Simulation summary

With DFT-PBEsol, we obtain for a nanosheet of ordered TiS1.5Se0.5 (in the Hf2S3Se lattice) an ionization energy of 6.09 eV. Calculations on Ho4Gd2Ni2Al (space group Immm) with PBE+U yield an energy of formation of -0.31 eV/atom. With PBE0, we obtain for BiTeCl (space group P63mc) ((0001) plane strained biaxially by +0.8%) a calculated smallest direct gap of 2.320 eV. As measured, unstrained BiTeCl (polar hexagonal layered, P63mc) has a band gap of 0.7 eV (optical spectroscopy). Calculations on ordered Mg0.25Cd0.25Zn0.5S (space group P3m1) (+1.5% uniaxial deformation along [0001]) with DFT-PBEsol yield a calculated band gap of 1.55 eV. Calculations on Be2Mn (space group P63/mmc) (-0.8% biaxial strain in the (0001) plane) with DFT-PBE yield a volume of 8.2 Å³/atom. Calculations on CoNiSi2 (space group Pmm2) (under +3% shear between [001] and [010]) with DFT-PBE yield a net moment of 0.08 μB/atom. With Stillinger-Weber (force field), we obtain for CdHgZnSe3 (space group C2221) a bulk modulus of 57 GPa. With DFT-r2SCAN, we obtain for Ta3VO10 (space group Pm) (remark: doubtful) a mean electron mass of 2.41 m_e. Calculations on YLuO3 (space group P3m1) ((11-20) plane strained biaxially by +2%) with DFT-PBE yield a lattice constant a of 3.656 Å, a lattice constant c of 5.950 Å, a density of 7.668 g/cm³, a mean distance to the nearest neighbour of 2.249 Å, a shortest distance from O to its first shell of neighbours of 2.153 Å and a longest distance from O to its first shell of neighbours of 2.681 Å. With DFT-PBE, we obtain for TaMo5N6 (space group C2/m) (at 2 GPa) a volume of 10.2 Å³/atom. Calculations on ordered Sc0.8Al0.1In0.1N (space group P2/m) ((001) plane strained biaxially by +1.5%) with DFT (LDA) yield a mean in-plane stress, positive in tension of 7.354 GPa. With DFT-r2SCAN, we obtain for B2 LuAu (+3% biaxial strain parallel to (001), zero out-of-plane strain) a mean distance to the nearest neighbour of 3.100 Å, a shortest distance from Lu to its first shell of neighbours of 3.100 Å and a longest distance from Lu to its first shell of neighbours of 3.100 Å. With WC, we obtain for H2MnFeO4 (space group Pmc21) (under 2 GPa pressure) a density of states within about 0.4 eV of the Fermi level of 0.302 states/eV per atom, a spin polarisation near the Fermi level of -96.01 % and a largest spin moment on one atom of 3.689 μB. With DFT-PBE, we obtain for B2NP (space group Cm) (+1.5% biaxial strain in the (001) plane, other dimensions held) a hole mass (harmonic mean over directions) of 0.409 m_e. Calculations on NaCuCl2 (space group P3m1) with DFT-PBE (remark: doubtful) yield a hole mass (harmonic mean over directions) of 1.394 m_e. Calculations on MnTe (space group P63/mmc) (+3.6% biaxial strain in the (0001) plane) with SevenNet-0 (machine-learned potential) yield an energy relative to the unstrained cell of 13.26 meV/atom and a mean in-plane stress, positive in tension of 2.492 GPa. Calculations on LaMnRuSi2 (space group I-4m2) (+3% uniaxial deformation along [100]) with DFT-PBEsol yield a volume of 17.3 Å³/atom. Calculations on MgZn7O8 (space group R3m) (-1.5% biaxial strain in the (10-10) plane) with DFT-PBE yield a mean electron mass of 0.16 m_e. With DFT-r2SCAN, we obtain for Ta2NbC3 (space group I4/mmm) (under +4.5% shear between [100] and [001]) a density of states within about 0.2 eV of the Fermi level of 0.272 states/eV per atom. With DFT-PBEsol, we obtain for Cd6ZnSeTe6 (space group Cm) a hole mass (harmonic mean over directions) of 0.117 m_e. With PET-OMat-S (machine-learned potential), we obtain for ordered Mg0.5Cd0.5Se (space group P63mc) a volume of 28.4 Å³/atom. With DFT (LDA), we obtain for WReS3Se (space group P3m1) a density of states within about 0.2 eV of the Fermi level of 0.402 states/eV per atom. With DFT-r2SCAN, we obtain for cubic CaTiO3 (remark: doubtful) a hole mass (harmonic mean over directions) of 1.163 m_e. With PBE+D3, we obtain for ordered Sn0.5Ge0.5F4 (space group C2/m) a mean electron mass of 0.63 m_e. Calculations on Pb2SnZrO6 (space group P4/mmm) with DFT-PBE yield a volume of 14.6 Å³/atom. Calculations on HfNbO4 (space group Pc) (in the HfVO4 lattice) with DFT-PBE yield a density of states within about 0.4 eV of the Fermi level of 0.401 states/eV per atom. Calculations on TiPdSi2 (space group Pmc21) with DFT-r2SCAN yield a volume of 14.8 Å³/atom. With LAK, we obtain for YLuN2 (space group P4/mmm) a volume of 14.3 Å³/atom. Calculations on Cu5FeO4 (space group Aea2) with PBE+U yield an energy of formation of -0.71 eV/atom. With DFT-r2SCAN, we obtain for Zr4GeSb7 (space group Pm) an energy of formation of -0.64 eV/atom. With DFT-PBEsol, we obtain for Ti2Fe4SnC (space group P4/mmm) a volume of 11.4 Å³/atom. With DFT-r2SCAN, we obtain for Pt4SiPb3 (space group Pm) a volume of 20.7 Å³/atom.